Simulation summary

formula	symmetry	method	result	expt.
Na3SbS3 (sodium thioantimonate(III))	#160	PBE	volume 28.3 Å³ per atom	-
Cs2H2S3O11	#5	r2SCAN+rVV10	formation energy -1.59 eV per atom	-
TiVCP	#164	r2SCAN	calculated band gap 0.00 eV	-
Rb2K2BeAs2	R-3m	r2SCAN+rVV10	density 2.72 g/cm³; energy above competing phases 6 meV/atom; cohesive energy 2.47 eV/atom	-
LiTlTe	#63	r2SCAN+rVV10	volume 26.9 Å³ per atom	-
NiCu6Sn2	#156	r2SCAN	volume 13.5 Å³ per atom	-
αII-vanadium oxyphosphate	-	r2SCAN+U	density 3.37 g/cm³; energy above competing phases -66 meV/atom	-
MgMnNi2Sb2	#122	r2SCAN	formation energy -0.40 eV per atom	-
KTaCl6 (potassium hexachlorotantalate(V))	#85	r2SCAN+rVV10	net magnetic moment 0.00 μB per atom	-
NiP2	Pnnm	r2SCAN	volume 13.7 Å³ per atom	NiP2 (C2/c): volume 14.50 Å³/atom (diffraction)
HfVB4	#191	r2SCAN	density 8.57 g/cm³; energy above competing phases 41 meV/atom; cohesive energy 6.85 eV/atom; states at Fermi level 0.30 per eV per atom	-
LaCuSb2	#129	PBE	volume 25.2 Å³ per atom	-